Formula	Symmetry	System	Functional	Volume [Å³/atom]	measured
irarsite (IrAsS)	No. 198	-	DFT (PBEsol)	16.0	-
LiK<sub>2</sub>OCl	No. 123	-	DFT-LDA	19.6	-
LiSr2AgO4	P4/mmm	-	DFT (PBEsol)	13.6	-
GaPtZrLi	No. 216	-	r2SCAN meta-GGA	15.7	-
ZnCdMg<sub>2</sub>Te<sub>4</sub>	No. 115	(110) plane strained biaxially by +1%	PET-OMAD-S (machine-learned potential)	32.4	-
S (sulfur)	No. 20	-	HSE06+D3	28.1	S (Fddd): volume = 25.78 Å³/atom (diffraction)
15R-zinc sulfide	-	uniaxial [11-20] strain of +1.2%	DFT (PBEsol)	19.3	unstrained ZnS (15-layer polytype, R3m): volume = 19.85 Å³/atom (diffraction)
ZrCaK<sub>2</sub>S<sub>4</sub>	No. 10	-	HSE06 hybrid DFT	24.9	-
BaAuH3	R3m	-	HSE06 hybrid DFT	16.5	-
AlIn<sub>5</sub>As<sub>2</sub>Sb<sub>4</sub>	No. 156	(0001) plane strained biaxially by -1%	r2SCAN meta-GGA	31.5	-
Y2CBr2	R-3m	-	DFT-LDA	22.2	-
Zn<sub>2</sub>Ca<sub>2</sub>Sb<sub>2</sub>O	No. 194	-	DFT (PBEsol)	21.8	-
MgCu	Cmcm	-	r2SCAN meta-GGA	15.8	-
ordered Cd<sub>0.5</sub>Hg<sub>0.5</sub>S	No. 160	-	PET-OMat-S (machine-learned potential)	26.5	-
ordered Ge<sub>0.8</sub>Si<sub>0.2</sub>	No. 160	-	HSE06 hybrid DFT	22.3	-
Ti<sub>2</sub>Mg<sub>2</sub>SrO<sub>7</sub>	No. 44	under 12 GPa pressure	r2SCAN meta-GGA	10.3	-
ZrHf<sub>2</sub>S<sub>4</sub>Te<sub>2</sub>	No. 156	-	DFT-LDA	22.7	-
ZnBeO<sub>2</sub>	No. 122	(100) plane strained biaxially by +1.5%	PET-OMAD-S+D3(BJ) (machine-learned potential)	8.9	-
AlB<sub>3</sub>PNAs<sub>2</sub>	No. 8	-	GFN1-xTB (tight binding)	12.6	-
V4GaGeC2	P-6m2	-	DFT (PBEsol)	11.5	-
Mo<sub>3</sub>TiZr<sub>2</sub>N<sub>6</sub>	No. 149	-	r2SCAN meta-GGA	10.7	-
AlNaSe<sub>2</sub>	No. 15	-	BLYP	28.8	-
Zr<sub>3</sub>CuN	No. 47	-	GAM	17.7	-
Mg<sub>6</sub>Ca<sub>3</sub>Sr<sub>2</sub>Ba	No. 12	-	TM	33.5	-
AlRh<sub>3</sub>Y<sub>2</sub>	No. 166	-	PET-OMat-S (machine-learned potential)	18.1	-
theta-MnN	I4/mmm	-1.5% uniaxial strain along [110]	MACE-MPA-0 (machine-learned potential)	9.0	-
rhombohedral TaBiBa<sub>2</sub>O<sub>6</sub>	-	(10-10) plane strained biaxially by +2%	PET-OMat-S (machine-learned potential)	16.5	-
WZrSe<sub>3</sub>Te	No. 156	-	rVV10	24.7	-
Sn<sub>2</sub>Zn<sub>4</sub>Cd<sub>3</sub>Mg<sub>3</sub>	No. 139	-	PET-OMAD-S (machine-learned potential)	19.4	-
ordered Mg<sub>0.5</sub>Hg<sub>0.5</sub>S	No. 156	-	r2SCAN meta-GGA	24.3	-
SiTe<sub>2</sub>F<sub>5</sub>	No. 12	-	rVV10	17.4	-
Nb4CN	Cmmm	-	DFT (PBEsol)	13.7	-